HfSn3Se8 (space group Cmmm, no. 65) was studied in MACE-MPA-0 (machine-learned potential), where its Voigt–Reuss–Hill shear modulus equals 8.91 GPa, its Young's modulus E in the Hill approximation equals 24.90 GPa, its Poisson's ratio (Hill) equals 0.397, its speed of sound (longitudinal, polycrystalline) equals 2.946 km/s, its isotropic aggregate VS equals 1.216 km/s and its θD from the mean sound velocity equals 136.9 K. CoCuCr4O8 (space group F-43m, no. 216) was studied in MACE-MPA-0 (machine-learned potential) (remark: not the ground state), where its Voigt–Reuss–Hill shear modulus equals 42.87 GPa, its Young's modulus E in the Hill approximation equals 117.4 GPa, its c11 equals 181.7 GPa, its c12 equals 134.4 GPa, its c44 equals 63.84 GPa and its Poisson's ratio (Hill) equals 0.370. SnSi4C3Ge2 (space group P3m1, no. 156) was studied in MACE-MPA-0 (machine-learned potential), where its Voigt–Reuss–Hill shear modulus equals 20.56 GPa, its Young's modulus E in the Hill approximation equals 57.64 GPa, its c11 equals 210.3 GPa, its c12 equals 78.38 GPa, its c13 equals 49.87 GPa and its c33 equals 133.4 GPa. Within GGA-PBEsol, GaAlSb2 (space group P3m1) is found to have a Voigt–Reuss–Hill shear modulus of 29.28 GPa, a Young's modulus E in the Hill approximation of 74.12 GPa, a c11 of 96.13 GPa, a c12 of 35.10 GPa and a c13 of 24.99 GPa. Within MACE-MPA-0 (machine-learned potential), TaW2Mo (space group P2/m) is found to have a Voigt–Reuss–Hill shear modulus of 121.3 GPa, a Young's modulus E in the Hill approximation of 323.3 GPa, a Poisson's ratio (Hill) of 0.333, a speed of sound (longitudinal, polycrystalline) of 5.461 km/s, an isotropic aggregate VS of 2.734 km/s and a θD from the mean sound velocity of 358.7 K. Within SevenNet-l3i5 (machine-learned potential), Sr2TiNbO6 (space group P4/mmm) is found to have a Voigt–Reuss–Hill shear modulus of 81.05 GPa, a Young's modulus E in the Hill approximation of 208.6 GPa, a c11 of 308.7 GPa, a c12 of 95.05 GPa, a c13 of 91.60 GPa and a c33 of 294.0 GPa. Mg2HgZnO4 (space group Amm2, no. 38) was studied in MACE-MPA-0 (machine-learned potential), where its Voigt–Reuss–Hill shear modulus equals 26.76 GPa, its Young's modulus E in the Hill approximation equals 73.20 GPa, its Poisson's ratio (Hill) equals 0.368, its speed of sound (longitudinal, polycrystalline) equals 4.824 km/s, its isotropic aggregate VS equals 2.206 km/s and its θD from the mean sound velocity equals 305.0 K. ordered W0.5Mo0.5 (space group Cmmm, no. 65) was studied in EAM (force field), where its Voigt–Reuss–Hill shear modulus equals 140.0 GPa, its Young's modulus E in the Hill approximation equals 362.2 GPa, its energy relative to the CsCl-type phase equals -11.30 meV/atom, its Poisson's ratio (Hill) equals 0.293, its speed of sound (longitudinal, polycrystalline) equals 5.715 km/s and its isotropic aggregate VS equals 3.091 km/s. Within r²SCAN, WN2 (space group P63/mmc, no. 194) is found to have a Voigt–Reuss–Hill shear modulus of 240.9 GPa, a Young's modulus E in the Hill approximation of 598.5 GPa, a c11 of 618.6 GPa, a c12 of 207.4 GPa and a c13 of 220.5 GPa. Within PET-OMat-S (machine-learned potential), Na2NiO2 (space group I4/mmm, no. 139) (remark: not the ground state) is found to have a Voigt–Reuss–Hill shear modulus of 29.08 GPa, a Young's modulus E in the Hill approximation of 72.14 GPa, a c11 of 70.48 GPa, a c12 of 21.23 GPa, a c13 of 26.75 GPa and a c33 of 153.7 GPa. Within PET-OMAD-S (machine-learned potential), Mg6HgTe7 (space group R3m, no. 160) is found to have a Voigt–Reuss–Hill shear modulus of 9.18 GPa, a Young's modulus E in the Hill approximation of 25.59 GPa, a c11 of 56.62 GPa, a c12 of 34.40 GPa, a c13 of 30.99 GPa and a c33 of 55.50 GPa. skutterudite IrSb3 (constrained to the CoSb3 lattice) was studied in PET-OMAD-S (machine-learned potential), where its Voigt–Reuss–Hill shear modulus equals 67.61 GPa, its Young's modulus E in the Hill approximation equals 178.1 GPa, its c11 equals 290.5 GPa, its c12 equals 98.70 GPa, its c44 equals 53.33 GPa and its Poisson's ratio (Hill) equals 0.318. Within GFN1-xTB (tight binding), zincblende Si0.5Ge0.5 (space group F-43m, no. 216) is found to have a Voigt–Reuss–Hill shear modulus of 38.79 GPa, a Young's modulus E in the Hill approximation of 99.49 GPa and a relative energy E_rel (reference: Pmm2 structure) of 6.71 meV/atom. Within PET-OMAD-S (machine-learned potential), Ga4AsPN2 (space group P-42m, no. 111) is found to have a Voigt–Reuss–Hill shear modulus of 66.76 GPa, a Young's modulus E in the Hill approximation of 166.7 GPa, a c11 of 177.7 GPa, a c12 of 87.05 GPa, a c13 of 72.40 GPa and a c33 of 175.1 GPa. V2NbTa2C5 (space group Cm, no. 8) was studied in PET-MAD-S 1.6 (machine-learned potential), where its Voigt–Reuss–Hill shear modulus equals 147.0 GPa, its Young's modulus E in the Hill approximation equals 360.2 GPa, its Poisson's ratio (Hill) equals 0.225, its speed of sound (longitudinal, polycrystalline) equals 6.474 km/s, its isotropic aggregate VS equals 3.856 km/s and its θD from the mean sound velocity equals 583.0 K. Within PET-OMat-S (machine-learned potential), Ge5C3 (space group P-43m) (on the lattice of Si5C3) is found to have a Voigt–Reuss–Hill shear modulus of 98.94 GPa, a Young's modulus E in the Hill approximation of 259.3 GPa, a c11 of 323.0 GPa, a c12 of 180.7 GPa and a c44 of 123.4 GPa. Within GGA-PBEsol, ThOSe (space group P4/nmm, no. 129) is found to have a Voigt–Reuss–Hill shear modulus of 66.82 GPa, a Young's modulus E in the Hill approximation of 171.3 GPa, a c11 of 228.8 GPa, a c12 of 89.71 GPa and a c13 of 96.39 GPa. Within optB88-vdW, NbP (space group I41md, no. 109) is found to have a Voigt–Reuss–Hill shear modulus of 104.4 GPa, a Young's modulus E in the Hill approximation of 263.2 GPa, a c11 of 324.8 GPa, a c12 of 136.5 GPa, a c13 of 120.0 GPa and a c33 of 260.3 GPa. Experiment gives it a C11 of 350 GPa (tetragonal non-centrosymmetric, single crystal, 77 K, ultrasound pulse-echo) and a C33 of 280 GPa (tetragonal, 1.8 K, ultrasound pulse-echo with density). Within GGA-PBEsol, wurtzite GaSb (space group P63mc, no. 186) (remark: doubtful) is found to have a Voigt–Reuss–Hill shear modulus of 27.35 GPa, a Young's modulus E in the Hill approximation of 69.37 GPa, a c11 of 89.49 GPa, a c12 of 38.11 GPa, a c13 of 21.16 GPa and a c33 of 108.7 GPa. In experiments on GaSb (F-43m), the shear modulus is 34.2 GPa (isotropic average of measured elastic constants). In experiments on GaSb (sphalerite, F-43m), the Young's modulus is 76 GPa. TiCo6Sn3Si3 (space group P3m1, no. 156) was studied in PET-OMat-S (machine-learned potential), where its Voigt–Reuss–Hill shear modulus equals 74.94 GPa, its Young's modulus E in the Hill approximation equals 194.3 GPa, its c11 equals 244.8 GPa, its c12 equals 95.30 GPa, its c13 equals 101.6 GPa and its c33 equals 372.9 GPa. hexagonal Y2O3 (space group P-3m1, no. 164) was studied in PET-OMat-S+D3(BJ) (machine-learned potential), where its Voigt–Reuss–Hill shear modulus equals 47.41 GPa, its Young's modulus E in the Hill approximation equals 128.3 GPa, its c11 equals 252.8 GPa, its c12 equals 144.7 GPa, its c13 equals 100.7 GPa and its c33 equals 166.6 GPa. When Y2O3 (Ia-3) is measured, the shear modulus is 67 GPa and the Young's modulus is 173 GPa (polycrystal, 293 K). Sn3N4 (space group I-43d, no. 220) was studied in MACE-MPA-0 (machine-learned potential), where its Voigt–Reuss–Hill shear modulus equals 39.65 GPa, its Young's modulus E in the Hill approximation equals 106.3 GPa, its c11 equals 136.1 GPa, its c12 equals 98.96 GPa, its c44 equals 65.49 GPa and its Poisson's ratio (Hill) equals 0.341. Measurements on Sn3N4 (γ, spinel, Fd-3m) find a shear modulus of 64 GPa (nanoindentation). Ba4Zr3SnO12 (space group Im-3m, no. 229) was studied in MACE-MPA-0 (machine-learned potential), where its Voigt–Reuss–Hill shear modulus equals 83.74 GPa, its Young's modulus E in the Hill approximation equals 210.4 GPa, its c11 equals 268.7 GPa, its c12 equals 81.62 GPa and its c44 equals 77.79 GPa. Within SevenNet-0 (machine-learned potential), Hf2ZrN2 (space group R3m, no. 160) is found to have a Voigt–Reuss–Hill shear modulus of 53.55 GPa, a Young's modulus E in the Hill approximation of 145.9 GPa, a c11 of 287.5 GPa, a c12 of 151.7 GPa, a c13 of 125.3 GPa and a c33 of 228.6 GPa. Within PET-OMat-S (machine-learned potential), KCdF3 (space group Pm-3m, no. 221) (constrained to the KZnF3 lattice) is found to have a Voigt–Reuss–Hill shear modulus of 27.94 GPa, a Young's modulus E in the Hill approximation of 79.03 GPa, a c11 of 297.4 GPa, a c12 of 82.68 GPa, a c44 of 5.86 GPa and a Poisson's ratio (Hill) of 0.415. SrFCl (space group P4/nmm, no. 129) was studied in revPBE+D3(BJ), where its Voigt–Reuss–Hill shear modulus equals 24.46 GPa, its Young's modulus E in the Hill approximation equals 62.57 GPa, its c11 equals 80.40 GPa, its c12 equals 22.80 GPa and its c13 equals 36.28 GPa. Experiment gives it a C11 of 93.8 GPa (ultrasonic and Brillouin scattering) and a C12 of 29.6 GPa (ultrasonic and Brillouin scattering). Within PET-OMat-S (machine-learned potential), Sr2TiMnO6 (space group P4/mmm, no. 123) (remark: not the ground state) is found to have a Voigt–Reuss–Hill shear modulus of 102.4 GPa, a Young's modulus E in the Hill approximation of 249.0 GPa, a c11 of 268.9 GPa, a c12 of 79.21 GPa, a c13 of 80.86 GPa and a c33 of 298.4 GPa. antifluorite Mg2Sn (constrained to the Mg2Pb lattice) was studied in MACE-MPA-0 (machine-learned potential), where its Voigt–Reuss–Hill shear modulus equals 17.45 GPa, its Young's modulus E in the Hill approximation equals 43.98 GPa, its c11 equals 49.81 GPa, its c12 equals 20.95 GPa, its c44 equals 19.81 GPa and its Poisson's ratio (Hill) equals 0.260. In experiments on unstrained Mg2Sn (Fm-3m), the shear modulus is 34.2 GPa (Voigt average from measured stiffnesses), the C11 is 82 GPa, the C12 is 20.8 GPa and the C44 is 36.6 GPa (300 K). BaBiO2Cl (space group Cmcm, no. 63) was studied in LDA, where its Voigt–Reuss–Hill shear modulus equals 22.73 GPa and its Young's modulus E in the Hill approximation equals 59.24 GPa. Cs2InCuO2 (space group C2/m) (on the lattice of Cs2AgCuO2) was studied in MACE-MPA-0 (machine-learned potential), where its Voigt–Reuss–Hill shear modulus equals 6.37 GPa, its Young's modulus E in the Hill approximation equals 17.41 GPa, its Poisson's ratio (Hill) equals 0.366, its speed of sound (longitudinal, polycrystalline) equals 2.574 km/s, its isotropic aggregate VS equals 1.183 km/s and its θD from the mean sound velocity equals 129.2 K. Within r²SCAN, half-Heusler TiNiSi is found to have a Voigt–Reuss–Hill shear modulus of 105.0 GPa, a Young's modulus E in the Hill approximation of 261.4 GPa, a c11 of 295.1 GPa, a c12 of 108.6 GPa and a c44 of 113.6 GPa. Sb2SeTe2 (space group R3m) was studied in PBE+D3(BJ), where its Voigt–Reuss–Hill shear modulus equals 26.28 GPa, its Young's modulus E in the Hill approximation equals 65.24 GPa, its c11 equals 85.32 GPa, its c12 equals 22.87 GPa and its c13 equals 28.88 GPa.